{"compound": "YInN2", "space_group": "P4/mmm, tetragonal", "system": "(001) biaxial strain, ε = -2%", "method": "r²SCAN", "volume [Å³/atom]": 13.4}
{"compound": "cubic double perovskite Ba2YNbO6", "method": "GGA-PBEsol", "volume [Å³/atom]": 14.8, "measured": "volume 14.99 Å³/atom (diffraction)"}
{"compound": "PtCu", "space_group": "P-6m2, hexagonal", "method": "GGA-PBEsol", "volume [Å³/atom]": 13.4}
{"compound": "SnGe6Pb", "space_group": "Pm, monoclinic", "method": "MACE-MPA-0 (machine-learned potential)", "volume [Å³/atom]": 26.9}
{"compound": "Ag2S", "space_group": "Cmcm, orthorhombic", "method": "MACE-MPA-0 (machine-learned potential)", "remark": "doubtful: it relaxed to a cell whose proportions differ from the given one's by over 8%", "volume [Å³/atom]": 23.0, "measured": "Ag2S (P21/c): volume 18.90 Å³/atom (diffraction)"}
{"compound": "Ta2NbC3", "space_group": "Immm, orthorhombic", "method": "GGA-PBEsol", "volume [Å³/atom]": 11.0}
{"compound": "KFeCr2O8", "space_group": "C2/m", "method": "GGA-PBE", "volume [Å³/atom]": 16.1}
{"compound": "B4N2AsP", "space_group": "P1, triclinic", "system": "+2% uniaxial deformation along [001]", "method": "GGA-PBEsol", "volume [Å³/atom]": 10.2}